Simulation summary

## Co-Sn compound CoSn₄ (No. 125), ε_biax = -0.5% in the (001) plane
PET-MAD-S 1.6 (machine-learned potential) results
average volume per atom: 22.5 Å^3/atom

## Pd-Al-Ga compound Pd₄Al₃Ga₃ (No. 6), Pm atomic arrangement with 61% mixed pairs
PET-OMAD-S (machine-learned potential) results
average volume per atom: 15.9 Å^3/atom

## ZrAuGa (P63/mmc)
r²SCAN results
average volume per atom: 18.2 Å^3/atom

## Ti-Co-Pt compound Ti₆CoPt (No. 139), ε_biax = +1% in the (001) plane
r²SCAN results
average volume per atom: 15.7 Å^3/atom

## Y₂Si₂O₇ (No. 227), under uniaxial strain of +1% in the [110] direction
GGA-PBEsol results
average volume per atom: 10.1 Å^3/atom
expt.: unstrained Y2Si2O7 (C2/m): volume = 12.92 Å³/atom (280 K, diffraction)

## lead scandium bismuth oxide Pb₂ScBiO₆ (No. 225)
HSEsol results
average volume per atom: 13.7 Å^3/atom

## nickel ruthenium fluoride NiRuF₆ (No. 149), under uniaxial strain of -3% in the [11̄00] direction
MACE-MPA-0 (machine-learned potential) results
average volume per atom: 11.9 Å^3/atom

## Ca₂Cu₃PdGe₂P₂ (No. 5)
PET-OMat-S (machine-learned potential) results
average volume per atom: 17.0 Å^3/atom

## VFeCo6 (P-6m2)
rVV10 results
remark: doubtful
average volume per atom: 11.2 Å^3/atom

## Co-Cu-Ti compound Co₅CuTi₆ (No. 65), ε_biax = -1% in the (100) plane
r²SCAN results
remark: doubtful
average volume per atom: 13.4 Å^3/atom

## strontium tantalum niobium oxide Sr₄TaNbO₉ (No. 158)
r²SCAN results
average volume per atom: 15.3 Å^3/atom

## barium zirconium titanium oxide Ba₃ZrTi₂O₉ (No. 25)
PET-OMat-S+D3(BJ) (machine-learned potential) results
average volume per atom: 13.8 Å^3/atom

## Ir-Pt compound Ir₇Pt (No. 42), under uniaxial strain of +3% in the [001] direction
r²SCAN results
average volume per atom: 14.7 Å^3/atom

## W-Pt compound WPt₅ (No. 123), under 15 GPa pressure
GGA-PBEsol results
average volume per atom: 14.4 Å^3/atom

## scandium sulfide Sc₃S (No. 63), under uniaxial strain of -1.5% in the [010] direction
GGA-PBEsol results
average volume per atom: 19.1 Å^3/atom

## tetradymite-type Sb₂SeTe₂
r²SCAN+D3(BJ) results
average volume per atom: 30.8 Å^3/atom
expt.: volume = 30.32 Å³/atom (302 K, diffraction)

## C₂H₁₂B₂N₂ (No. 14)
r²SCAN+rVV10 results
average volume per atom: 7.1 Å^3/atom
expt.: volume = 7.55 Å³/atom (100 K, diffraction)

## titanium cobalt germanide TiCoGe (No. 189)
SevenNet-0 (machine-learned potential) results
average volume per atom: 13.8 Å^3/atom

## Sc-Mn-Pt compound Sc₂MnPt₉ (No. 123)
PET-OMat-S (machine-learned potential) results
average volume per atom: 15.7 Å^3/atom

## LiCuZnHfS₄ (No. 16)
HSE results
average volume per atom: 20.7 Å^3/atom

## C₂H₉N₄S₄P (No. 9)
rVV10 results
average volume per atom: 12.9 Å^3/atom

## lead cadmium tin telluride PbCd₂SnTe₄ (No. 47)
SevenNet-l3i5 (machine-learned potential) results
average volume per atom: 31.4 Å^3/atom

## Hg₂Cd₄S₃Se₃ (No. 156), under 3 GPa pressure
r²SCAN results
average volume per atom: 26.1 Å^3/atom

## C2N2O (Cmce)
rVV10 results
remark: doubtful: two programs disagree under rVV10
average volume per atom: 16.5 Å^3/atom

## Y-Co-Hg compound Y₅CoHg₄ (No. 123), under 1 GPa pressure
GGA-PBEsol results
average volume per atom: 23.0 Å^3/atom

## rocksalt HgSe (No. 225), under 1.5 GPa pressure
r²SCAN results
average volume per atom: 23.3 Å^3/atom
expt.: HgSe (F-43m) at ambient pressure: volume = 27.98 Å³/atom (diffraction)

## NbVF6 (I4/mmm), -1% biaxial strain in the (110) plane
MACE-MPA-0 (machine-learned potential) results
remark: doubtful
average volume per atom: 16.7 Å^3/atom

## Pt-Zn-Al compound PtZn₂Al (No. 194)
OFR2 results
average volume per atom: 15.3 Å^3/atom

## Ca-Mn-Zn compound Ca₄Mn₃Zn (No. 25)
GGA-PBEsol results
average volume per atom: 25.0 Å^3/atom

## Cs₂CuAsCl₆ (No. 225)
GAM results
average volume per atom: 28.5 Å^3/atom

## lithium magnesium cadmium arsenide Li₂MgCdAs₂ (No. 115)
GGA-PBEsol results
average volume per atom: 19.8 Å^3/atom

## Ni-Pd-In compound NiPd₄In (No. 65), under 1.5 GPa pressure
HSE results
average volume per atom: 15.1 Å^3/atom